Simulation summary

| formula | symmetry | case | experimental value | theory | remark | result |
|---|---|---|---|---|---|---|
| ZrSe₂I₂ | C2/m, no. 12 | 2D sheet, 2 layers thick | - | HSE06+D3 | - | computed Eg (direct) 2.112 eV |
| Rh₂Zr | - | thin film exposing the (100) face, approximately 11 Å thick | - | HSE06 | doubtful: this k-mesh is coarse for a metal | vacuum work function 3.8 eV |
| Ga₃ZnCa | I-4m2, no. 119 | (100) surface, slab thickness = 4.2 Å | - | HSE06 | doubtful: it includes the strain energy of another functional's geometry | surface energy γ 0.9 J/m^2 |
| GeSiC | Cm, no. 8 | (010) surface, slab thickness = 9.9 Å | - | HSE06 | doubtful | computed band gap 0.3 eV |
| Ta₂AgNaN₄ | I-4, no. 82 | - | - | WC | doubtful: it includes the strain energy of another functional's geometry | enthalpy of mixing ΔH_mix from the I-42d end members NaTaN₂ and AgTaN₂ 2.467 meV atom⁻¹ |
| InSiTe₃ | C2/m, no. 12 | 2D sheet, number of layers: 1 | - | HSE06+BSE | - | Eb^exc of the direct-exciton ground state 0.409 eV; lowest bright exciton energy 1.120 eV |
| Cu₄Ni₄Pd | I4/mmm, no. 139 | (001) surface, slab thickness = 3.5 Å | - | HSE06 | doubtful: it includes the strain energy of another functional's geometry | surface energy γ 1.3 J/m^2 |
| GeO₂ | C2/m, no. 12 | - | GeO2 (P3121): formation enthalpy -550 kJ/mol (298 K, thermochemical tables) | AM05 | doubtful: it includes the strain energy of another functional's geometry | enthalpy of formation -1.5 eV per atom |
| SnGe5C2 | Cm | B substituting for C (next to 4 Ge), 1 in 8 | - | PBEsol | doubtful: it relaxed to a cell whose proportions differ from the given one's by over 8% | substitution energy E_sub -1.4 eV |
| ZnCa₂O₃ | Cmc2₁, no. 36 | P on the O site (4-fold site), 1 out of 24 | - | HSE06 | - | computed ε(lowest unoccupied) − ε(highest occupied) 1.332 eV; net spin magnetisation per cell 1 μB; max. atomic spin moment ms 0.316 μB |
| Ti₄C₂PSe | P-6m2, no. 187 | neutral P antisite on the Se site, pure-element reservoirs, 32-atom supercell | - | r2SCAN+SOC | doubtful: it includes the strain energy of another functional's geometry | E_form 0.4 eV |
| SnRuSc₂ | P4/mmm, no. 123 | (110) surface, slab thickness = 9.1 Å | - | r2SCAN+SOC | doubtful | N(E) within ~0.2 eV of EF 0.755 states/eV per atom |